Calculated properties

MACE-MPA-0 (machine-learned potential) predicts that TiZr3O8 (space group Pmmm, No. 47) has a mean atomic volume of 10.9 Å³ per atom.

r2SCAN+rVV10 gives Ga2TeSe (space group R3m, No. 160) ((0001) biaxial strain, ε = -1.5%) a mean atomic volume of 26.9 Å³ per atom.

PBEsol predicts that LaBiIn2O6 (space group P-3m1, No. 164) ((0001) biaxial strain, ε = -1.6%) has a mean atomic volume of 15.1 Å³ per atom.

PBEsol predicts that In (space group I41/amd, No. 141) (remark: doubtful) has a mean atomic volume of 26.2 Å³ per atom. Experimentally, In (I4/mmm) has a volume of 26.14 Å³/atom (diffraction).

PET-OMat-S (machine-learned potential) predicts that Fe2CoPd (space group P4/mmm, No. 123) ((001) biaxial strain, ε = -1.5%) has a mean atomic volume of 12.6 Å³ per atom.

PET-OMat-S (machine-learned potential) predicts that PtAuSn2 (space group P-3m1, No. 164) has a mean atomic volume of 22.2 Å³ per atom.

SevenNet-0 (machine-learned potential) gives CdSnS3 (space group R32, No. 155) a mean atomic volume of 22.9 Å³ per atom.

PET-OMat-S (machine-learned potential) gives In3GaAsSb3 (space group Pmm2, No. 25) (under uniaxial strain of +1.6% in the [010] direction) a mean atomic volume of 33.4 Å³ per atom.

CHGNet 0.3.0 (machine-learned potential) predicts that Ta3SnS6 (space group P63/mcm, No. 193) ((0001) biaxial strain, ε = -1%) has a mean atomic volume of 21.1 Å³ per atom.

LDA gives InAs (space group Pa-3, No. 205) a mean atomic volume of 24.7 Å³ per atom. In the lab, InAs (F-43m) shows a volume of 27.79 Å³/atom (diffraction).

GFN1-xTB (tight binding) predicts that 8H-SiC (space group P63mc, No. 186) ((0001) biaxial strain, ε = +1.5%) has a mean atomic volume of 11.6 Å³ per atom. Experimentally, unstrained SiC (8-layer polytype, P63mc) has a volume of 10.34 Å³/atom (diffraction).

MACE-MPA-0 (machine-learned potential) gives YGa3 (space group Pm-3m, No. 221) a mean atomic volume of 19.6 Å³ per atom.

PET-OMAD-S (machine-learned potential) predicts that Sc4GaN5 (space group R-3m, No. 166) has a mean atomic volume of 10.8 Å³ per atom.

rigid-ion Morse (force field) gives h-MgO (space group P63/mmc) (-2.4% biaxial strain in the (11-20) plane) a mean atomic volume of 11.1 Å³ per atom. In experiments on unstrained MgO (Fm-3m), the volume is 9.34 Å³/atom (296 K, diffraction).

SevenNet-0 (machine-learned potential) gives La2Ni2GaAs (space group Imm2, No. 44) a mean atomic volume of 21.3 Å³ per atom.

PBE gives YAl2N3 (space group P-3m1, No. 164) a mean atomic volume of 10.5 Å³ per atom.

r²SCAN predicts that KLaSn2O6 (space group P4/mmm, No. 123) ((001) biaxial strain, ε = +2%) has a mean atomic volume of 13.8 Å³ per atom.

rigid-ion Morse (force field) gives ZnSiO3 (space group Imm2, No. 44) (under uniaxial strain of +1.2% in the [100] direction) a mean atomic volume of 9.1 Å³ per atom. Measurements on unstrained ZnSiO3 (C2/c) find a volume of 11.05 Å³/atom (diffraction).

r²SCAN predicts that delafossite CuRhO2 (under uniaxial strain of -1.6% in the [1-100] direction) has a mean atomic volume of 11.7 Å³ per atom. When unstrained CuRhO2 (R-3m) is measured, the volume is 11.71 Å³/atom (diffraction).

revPBE gives YAlN2 (space group R-3m) a mean atomic volume of 11.7 Å³ per atom.

PBE predicts that BiTaO4 (space group Cmc21, No. 36) (under uniaxial strain of +1.5% in the [100] direction) has a mean atomic volume of 14.6 Å³ per atom. Experimentally, unstrained BiTaO4 (Pnna) has a volume of 13.72 Å³/atom (diffraction).

LDA gives TiSi2 (space group Fm-3m, No. 225) a mean atomic volume of 16.6 Å³ per atom. As measured, TiSi2 (Fddd) has a volume of 14.14 Å³/atom (diffraction).

PET-MAD-S 1.6 (machine-learned potential) predicts that elpasolite Cs2NaLaCl6 (space group Fm-3m) has a mean atomic volume of 33.1 Å³ per atom.

SevenNet-0+D3(BJ) (machine-learned potential) gives B2AsSb (space group Pmm2) a mean atomic volume of 15.8 Å³ per atom.

PBEsol gives CdZnSe2 (space group P-4m2, No. 115) a mean atomic volume of 25.2 Å³ per atom.

LDA gives WZ GaAs a mean atomic volume of 22.3 Å³ per atom. In experiments on GaAs (F-43m), the volume is 22.59 Å³/atom (diffraction).

PET-OMat-S (machine-learned potential) gives Ti2CN (space group R-3m, No. 166) a mean atomic volume of 9.9 Å³ per atom.

CHGNet 0.3.0 (machine-learned potential) gives rock salt ZrN (under 2 GPa pressure) a mean atomic volume of 12.1 Å³ per atom. As measured, ZrN (Fm-3m) at ambient pressure has a volume of 11.99 Å³/atom (diffraction).

PBEsol gives Mn3AuZn4 (space group Cmmm, No. 65) a mean atomic volume of 13.5 Å³ per atom.

MACE-MPA-0 (machine-learned potential) gives Mo2Ru5Co (space group Amm2, No. 38) a mean atomic volume of 14.0 Å³ per atom.

PBE gives SnSiO4 (space group C2, No. 5) ((010) biaxial strain, ε = +2.4%) a mean atomic volume of 19.1 Å³ per atom.

RPBE+D3 predicts that cubic perovskite LaAlO3 ((111) biaxial strain, ε = -2%) has a mean atomic volume of 10.7 Å³ per atom. As measured, unstrained LaAlO3 (Pm-3m) has a volume of 11.08 Å³/atom (diffraction).